DFT results

Li12Pa3IrSe16 in P1, No. 1 was studied in r2SCAN, where its heat of formation equals -1.32 eV/atom.
the (331) ordered Mg0.75Zn0.25Se surface in P-43m, No. 215 was studied in r2SCAN, where its surface energy equals 0.66 J m-2.
Within r2SCAN+rVV10, Al2Si2O7 in P2_1/c, No. 14 is found to have a density of 3.25 g/cm³, an energy above the convex hull of competing phases of 42 meV per atom and a crystal binding energy relative to isolated atoms of 6.52 eV/atom. When Al2Si2O7 (metakaolinite) is measured, the density is 2.6 g/cm³ (298 K).
Within r2SCAN, the (110) BaZn2O3 surface in Immm, No. 71 is found to have a surface energy of 0.89 J m-2.
rubidium carbonate in P2_1/c, No. 14 was studied in r2SCAN+rVV10, where its volume per atom equals 17.2 Å^3/atom. In experiments on it, the volume is 17.97 Å³/atom (diffraction).
beta-Sn2P2O7 in P-1 was studied in r2SCAN, where its shear elastic modulus equals 14 GPa and its Young's modulus E equals 33 GPa.
PtCdSi in Pnma was studied in r2SCAN, where its bulk modulus B equals 137 GPa.
Within r2SCAN, the (001) Li3Cu2O4 surface in C2/m, No. 12 is found to have an electron work function of 3.91 eV.
Within r2SCAN+U, the (20-1) surface of alpha-CoV2O6 in C2/m is found to have a surface energy of 0.83 J m-2.
Mg2IrGa in P6_3/mmc, No. 194 was studied in r2SCAN, where its net magnetization equals 0.00 μB/atom.
Within r2SCAN, Al31ReO48 in R3, No. 146 is found to have a heat of formation of -3.21 eV/atom.
The (010) surface of Ca5Ir in Pnma was studied in r2SCAN (remark: on (010), with the saddle 1.00 eV below the gas), where its r2SCAN N2(g) dissociative chemisorption barrier equals 0.00 eV.
ThNi2Zn9 in I41/amd was studied in r2SCAN, where its volume per atom equals 14.7 Å^3/atom.
Within DD-r2SCANH, Sr6HoSc(BO3)6 in R-3 (remark: 4f levels left out) is found to have a calculated energy band gap of 8.40 eV.
the (104) SmMn2Ge2 surface in I4/mmm, No. 139 was studied in r2SCAN, where its surface energy equals 1.20 J m-2.
Within r2SCAN, the (110) Ti3Pt surface in Pm-3n, No. 223 is found to have an electron work function of 3.79 eV.
Er3S4 in Cmmm, No. 65 was studied in r2SCAN, where its shear elastic modulus equals 49 GPa and its Young's modulus E equals 120 GPa.
Within r2SCAN, a dilute P solute in Ba2La3Si7 in Cmcm, No. 63 is found to have an enthalpy of solution of P of -1.40 eV, a solution energy of P at the solubility limit of 0.98 eV, a change in supercell volume due to one P atom of -3.6 Å3 and a ΔH_sol(saturation) − ΔH_sol(elemental reference) of 2.38 eV.
the (112) YRuIn5 surface in P4/mmm, No. 123 was studied in r2SCAN, where its surface energy equals 0.99 J m-2.
Cu2SiO4 in I4_1/amd, No. 141 was studied in r2SCAN, where its volume per atom equals 10.5 Å^3/atom.
Within r2SCAN, half-Heusler LiMgSb is found to have a volume per atom of 24.1 Å^3/atom.
Within r2SCANh, Ga16SbAs11P4 in I-42m is found to have a volume per atom of 22.3 Å^3/atom.
NiVTe2 in Pmna, No. 53 (double counting: fixed, kelvin: 600) was studied in r2SCAN+DMFT at 600 K with a fixed double counting, paramagnetic, where its DMFT gap in the paramagnetic phase equals 0.0 eV and its maximum persistent local magnetic moment along one axis in the paramagnetic state (DMFT) equals 0.72 μ_B.
Ti5VC3 in C2/m, No. 12 was studied in r2SCAN, where its volume per atom equals 12.8 Å^3/atom.
The (100) surface of Hf5Zr5Ga6 in Amm2 was studied in r2SCAN, where its surface energy equals 1.88 J m-2.
the (001) cadmium tin phosphide chalcopyrite surface was studied in r2SCAN (remark: may be polar), where its surface energy equals 0.80 J m-2.
Within r2SCAN, the (100) RuIrO4 surface in Cmmm, No. 65 is found to have a surface energy of 1.66 J m-2.
CaAcIn in P63/mmc was studied in PBEsol, where its bulk modulus B equals 38 GPa.
The (12-1) surface of W11Al4 in P-1 was studied in r2SCAN, where its electron work function equals 4.94 eV.
Li23TlNb8O32 in Cm, No. 8 was studied in HSE06, where its calculated band-gap energy (incl. SOC) equals 3.52 eV, its density equals 4.23 g/cm³ and its energy above the convex hull of competing phases equals 51 meV per atom.
Within r2SCAN, the (131) LaNiSn2 surface in Cmcm, No. 63 is found to have an adsorption energy of intact H2 (r²SCAN) of -0.34 eV.
the (102) Nb4CoSi surface in P4/mcc, No. 124 (non-spin-polarized) was studied in r2SCAN, where its surface energy equals 2.68 J m-2.